Computed values

Crystal; Space group; System; Theory; Remark; Result; expt.
Cd4Se2STe; Pm, #6; -; Stillinger-Weber (force field); -; V/N 28.4 A^3/atom; -
chalcopyrite CuBS2; -; (110) in-plane biaxial strain of +1%; LDA; -; "energy difference ΔE with respect to the unstrained lattice 2.238 meV per atom; mean in-plane normal stress in the tension-positive convention 2.768 GPa"; -
BaSi; Pnma; -; vdW-DF-cx; -; enthalpy of formation -0.58 eV atom⁻¹; BaSi (Cmcm): formation enthalpy = -100.2 kJ/mol (powder, Knudsen effusion vapour pressures)
ZnZrRuRh; F-43m; -; HSE06; -; enthalpy of formation -0.73 eV atom⁻¹; -
SrAuPtSi2; I-4m2, #119; cell parameters taken from SrAuCuSi2; TM; -; near-Fermi-level density of states (DOS, window half-width ≈ 0.2 eV) 0.479 states/eV per atom; -
NaO2Cl; C2/c; +1% uniaxial strain along [001], other dimensions held; r²SCAN; without LO-TO splitting; top zone-centre optical mode 839 cm^-1; -
Ba2PbF6; Immm; +1.6% biaxial strain in the (010) plane; GGA-PBEsol; -; "energy difference ΔE with respect to the unstrained lattice 2.986 meV per atom; mean in-plane normal stress in the tension-positive convention 1.605 GPa"; -
TiW2Pt; Ama2, #40; -; r2SCAN+SOC; -; enthalpy of formation -0.28 eV atom⁻¹; -
CsLiO; P4/nmm; -; GGA-PBEsol; -; "calculated density 4.810 g/cm^3; average nearest-neighbour interatomic distance 2.327 Å; length of lattice vector a 3.553 Å; lattice parameter c 8.523 Å; mean bond length between the Cs site and its 8 nearest neighbours 2.973 Å"; -
InSbSe3; Cmc2_1, #36; uniaxial strain ∥ [100]: -3%; rVV10; -; V/N 27.8 A^3/atom; -
Y2LuInO; P4/mmm; at 15 GPa; PBEsol+SOC; -; near-Fermi-level density of states (DOS, window half-width ≈ 0.2 eV) 0.479 states/eV per atom; -
TiNi3Cu2; P4/mmm, #123; -; GGA-PBEsol; -; out-of-plane (c-axis) ρλ product 26.86 10⁻¹⁶ Ω m²; -